{"formula": "ZrTiSe2Te2", "sg": "P-3m1", "xc": "r2SCAN+rVV10", "N(E) within ~0.2 eV of EF [states/eV per atom]": 0.441}
{"formula": "ZnCu2O4", "sg": "I41/a, no. 88", "case": "on the lattice of Ag2ZnO4", "xc": "r2SCAN", "avg. NN distance rNN [Å]": 1.916, "⟨d⟩ from the Cu site to its 4 NNs [Å]": 1.893}
{"formula": "ordered PbS0.4Se0.2Te0.4", "sg": "I4mm, no. 107", "xc": "HSEsol", "remark": "doubtful: the cells may differ in a second way, such as a distortion that only some of them made, so their differences needn't come from the stated change", "calculated energy band gap [eV]": 0.91}
{"formula": "RhLiSe2", "sg": "P-3m1, no. 164", "case": "at 4 GPa", "xc": "vdW-DF-cx", "mean atomic volume [Å³ per atom]": 17.1}
{"formula": "Hf3S5Se", "sg": "Cm", "xc": "HSE06+D3", "a [Å]": 13.72, "lattice parameter b [Å]": 3.636, "unit cell dimension c [Å]": 8.771, "ρ [g/cm³]": 6.143, "avg. NN distance rNN [Å]": 2.538, "∠(a, c) of the conventional cell [°]": 106.8}
{"formula": "La4PTe2O", "sg": "P2/m, no. 10", "xc": "r2SCAN", "mean atomic volume [Å³ per atom]": 27.9}
{"formula": "Hf5Bi4", "sg": "I4/m", "case": "-1.6% biaxial strain in the (001) plane", "xc": "LDA", "N(E) within ~0.2 eV of EF [states/eV per atom]": 1.154}
{"formula": "Ga6NP4As", "sg": "P3m1, no. 156", "xc": "optB88-vdW", "remark": "doubtful: it includes the strain energy of another functional's geometry", "enthalpy of formation [eV/atom]": -0.30}
{"formula": "HgZn2S2Te", "sg": "Imm2, no. 44", "xc": "Stillinger-Weber (force field)", "bulk modulus [GPa]": 78}
{"formula": "Ti3Fe4Si", "sg": "Im-3m, no. 229", "xc": "LDA", "N(E) within ~0.2 eV of EF [states/eV per atom]": 0.215}
{"formula": "AgNi2VS4", "sg": "P-42m", "case": "+1% biaxial strain in the (001) plane", "xc": "HSE06", "net spin moment [μB per atom]": 0.25}
{"formula": "Mg3Sc2Co2", "sg": "C2/m", "case": "-0.8% uniaxial strain along [001]", "xc": "r2SCAN", "maximum distance from Mg to its first-shell neighbors [Å]": 3.353, "average transverse strain [%]": 0.274}
{"formula": "NiLa", "sg": "Cmcm, no. 63", "case": "+2% biaxial strain in the (001) plane", "xc": "CHGNet 0.3.0 (machine-learned potential)", "total energy per atom referenced to zero strain [meV atom⁻¹]": 1.736, "average in-plane stress (σxx + σyy)/2 (tensile > 0) [GPa]": 0.625}
{"formula": "Ru2LaSi2", "sg": "I4/mmm, no. 139", "xc": "LDA+U", "calculated energy band gap [eV]": 0.00, "experimental value": "band gap = 0 eV (ThCr2Si2 type, a metal, no gap)"}
{"formula": "Al3Ti5C", "sg": "P63/mcm, no. 193", "xc": "BEEF-vdW", "calculated energy band gap [eV]": 0.00}
{"formula": "Fe2Se3", "sg": "R-3", "case": "no spin", "xc": "PBEsol", "calculated energy band gap [eV]": 0.00}
{"formula": "Ru5NiSi6", "sg": "C2/m", "xc": "MACE-MPA-0 (machine-learned potential)", "arithmetic mean of the Voigt and Reuss shear moduli [GPa]": 82.48, "E_Hill [GPa]": 224.9, "Poisson's ratio νH in the Hill approximation": 0.363, "longitudinal acoustic velocity (polycrystalline average) [km/s]": 6.861, "speed of sound (shear waves, polycrystal) [km/s]": 3.179, "θD from the mean sound velocity [K]": 460.3}
{"formula": "SrSb2", "sg": "P21/m, no. 11", "xc": "PBEsol", "N(E) within ~0.4 eV of EF [states/eV per atom]": 0.295}
{"formula": "L12 Ir3V", "case": "at 2 GPa", "xc": "HSE06", "mean atomic volume [Å³ per atom]": 13.5, "experimental value": "Ir3V (Pm-3m) at ambient pressure: volume = 13.83 Å³/atom (diffraction)"}
{"formula": "WLiNa2O3H3", "sg": "R3, no. 146", "xc": "PET-OMAD-S (machine-learned potential)", "lowest ω_opt(Γ) (< 0 if imaginary) [cm^-1]": 121.2}
{"formula": "CaHfNb2O8", "sg": "I-4m2", "xc": "rSCAN", "hole effective mass mh* harmonically averaged over directions [m0]": 1.597}
{"formula": "NiKSbBr2Cl4", "sg": "C2, no. 5", "xc": "r2SCAN", "net spin moment [μB per atom]": 0.22}
{"formula": "C15 TaV2", "sg": "Fd-3m", "xc": "MACE-MPA-0 (machine-learned potential)", "longitudinal acoustic velocity (polycrystalline average) [km/s]": 5.791, "speed of sound (shear waves, polycrystal) [km/s]": 3.082, "θD from the mean sound velocity [K]": 414.4, "experimental value": "Debye temperature = 295 K (polycrystal, from elastic constants, resonant ultrasound spectroscopy)"}
{"formula": "Ir2MoMg", "sg": "P4/mmm, no. 123", "xc": "GW (G₀W₀@PBEsol)", "calculated energy band gap [eV]": 0.00}